| Crystal | Space group | Case | measured | Method | Result |
|---|---|---|---|---|---|
| NbNI | P4/nmm | - | - | r²SCAN+D4 | magnetic moment per atom 0.0 μB per atom |
| IrF3 (iridium fluoride) | R-3c | - | volume 12.13 Å³/atom (diffraction) | DFT (r2SCAN) | cell volume per atom 12 A^3/atom |
| RbCrHfF7 (rubidium chromium hafnium fluoride) | C2/m | - | - | r²SCAN+U | formation energy per atom -3.5 eV per atom |
| MnAsO2F | Pmn21 | - | - | r²SCAN+U | cell volume per atom 15 A^3/atom |
| BaCaSn intermetallic | Pnma | - | - | r²SCAN+rVV10 | theoretical band gap 0.5 eV |
| Li6LuP3 (lithium lutetium phosphide) | P-3m1 | - | - | DFT (r2SCAN) | magnetic moment per atom 0.0 μB per atom |
| Cr3Fe5Ge3 | P3m1 | - | - | DFT (PBE) | magnetic moment per atom 0.1 μB per atom |
| La2PdPtBi2 intermetallic | I-42d | - | - | r²SCANh | formation energy per atom -1.2 eV per atom |
| Sr2MnNbO6 | I4/m | - | - | r²SCAN+U | minimum of the donor d character at the valence band edge and the acceptor d character at the conduction band edge 15 % |
| γ-Ag2WO4 | Fd-3m | - | band gap 3.21 eV (powder, diffuse reflectance) | hybrid DFT (HSE06) | theoretical band gap 3.3 eV |
| HgPt2I6 (mercury platinum iodide) | P1 | - | - | DFT (r2SCAN) | cell volume per atom 39 A^3/atom |
| Pr3MgBi5 intermetallic | P63/mcm | compare: mixture | - | PBEsol against the same mixture | formation energy with respect to competing phases (PBEsol) -2 meV atom⁻¹ |
| pyrite-type NiSe2 | Pa-3 | - | volume 17.67 Å³/atom (diffraction) | DFT (r2SCAN) | cell volume per atom 18 A^3/atom |
| CrWO4 (chromium tungsten oxide) | P2/c | - | - | DFT (r2SCAN) | max. atomic moment 2.66 μ_B; saturation magnetisation μ_0M_s 0.73 T; magnitude of the spin polarisation of the Fermi-level density of states 100 %; energetic preference for ferromagnetism over the lowest-lying alternative ordering 23.4 meV per magnetic atom |
| LiBiO2 (lithium bismuth oxide) | Ibam | - | - | DFT (r2SCAN) | formation energy per atom -1.6 eV per atom |
| NaP (sodium phosphide) | P212121 | - | - | DFT (r2SCAN) | theoretical band gap 1.2 eV |
| VMnFeSi (vanadium manganese iron silicide) | F-43m | - | - | DFT (PBE) | elastic shear modulus 145 GPa; Young's modulus 365 GPa |
| Na5CuO2Se | P4/mmm | - | - | r²SCAN+rVV10 | formation energy per atom -1.3 eV per atom |
| Fe2VO4 | Imma | transition: Curie | - | r²SCAN+U+rVV10 fit to orders, mean field | mean-field TC from exchange constants fitted to the energies of magnetic configurations 530 K |
| Ca(HF2)2 | Fddd | - | - | DFT (PBE) | magnetic moment per atom 0.0 μB per atom |
| RbBSe3 | Cc | - | - | DFT (PBE) | crystallographic density Dx 3.82 g/cm3; energy above the convex hull of competing phases 7 meV atom⁻¹; energy of cohesion 3.53 eV per atom |
| Pb2BeO3 (lead beryllium oxide) | R32 | - | - | r²SCAN+rVV10 | formation energy per atom -1.7 eV per atom |
| LiErTe2 (lithium erbium telluride) | P3m1 | - | - | r²SCAN+rVV10 | formation energy per atom -1.5 eV per atom |
| rutile MnF2 | P42/mnm | start: HSE06 | - | spin-polarised G₀W₀@HSE06 (with PBE+U's spin-orbit coupling added) | HSE06+G0W0 band gap with spin-orbit coupling 7.22 eV; conduction band edge spin splitting (HSE06+G0W0 with SOC) 0.00 eV; onset of unoccupied d states measured from EC (G0W0+SOC, HSE06 starting point) 2.71 eV |